1. SnIrV6 [Pm-3]: DFT-r2SCAN net spin moment 0.00 Bohr magnetons per atom
2. Ag2Ca2F7 [C2/m]: DFT-HSE06 theoretical Eg 1.44 eV
3. AlPd3Ti [Cmcm]: DFT-r2SCAN reflectivity at 450 nm 46 %, reflectivity at 550 nm 47 %, reflectivity at 633 nm 52 %, reflectivity at 650 nm 52 %
4. La2CSe [R-3m]: DFT-r2SCAN color coordinate L* 57, CIELAB a* (+ red, − green) 7, CIELAB b* -4, CIE 1976 a,b chroma 8
5. FeSeS [P213]: DFT-r2SCAN G-modulus 123 GPa, Young's modulus 285 GPa, Poisson's ratio 0.16, mass density 6.35 g/cm3, bulk modulus B 138 GPa, universal elastic anisotropy (AU) 0.23
6. GaRhNiFe [F-43m]: DFT-r2SCAN net spin moment 1.04 Bohr magnetons per atom
7. Ta3ReRu [P4/mmm]: DFT-r2SCAN maximum ρλ over the transport axes 40.4 ×10⁻¹⁶ Ω m², spin polarisation of the current 6 %
8. Pt5Ba2Ge4 [Cmce]: DFT-r2SCAN atomic volume 21.3 Å³/atom
9. MoMgRbCl6 [P312]: r2SCAN+U+rVV10 magnetic moment on the molybdenum atom 2.16 μ_B
10. SrPt4B [P6/mmm]: DFT-r2SCAN g(EF) 0.44 per eV per atom
11. CrSc2B6 [Pbam]: DFT-r2SCAN color coordinate L* 73, CIELAB a* (+ red, − green) 1, CIELAB b* -1, CIE 1976 a,b chroma 2
12. Pt5TiSi [P4/mmm]: DFT-r2SCAN interband ε2 at 3 eV 28, interband ε2 at 5 eV 8.3
13. Pt4PbSr4O11 [P-1]: DFT-r2SCAN effective electron mass m*e (∥ [01−1]) 0.52 m_e, me* at 4° from the (100) plane normal 0.87 m_e, me* at 4° from [011] 1.1 m_e
14. Al7Au2Sr3 [R-3m]: DFT-r2SCAN g(EF) 0.42 per eV per atom
15. PdRh4Ni [P4/mmm]: DFT-r2SCAN average on-site plus induced spin moment μs per Ni 0.88 μ_B
16. AlAsO4 [C2221]: DFT-r2SCAN atomic volume 15.2 Å³/atom [experiment: AlAsO4 (P3121): volume = 13.66 Å³/atom (diffraction)]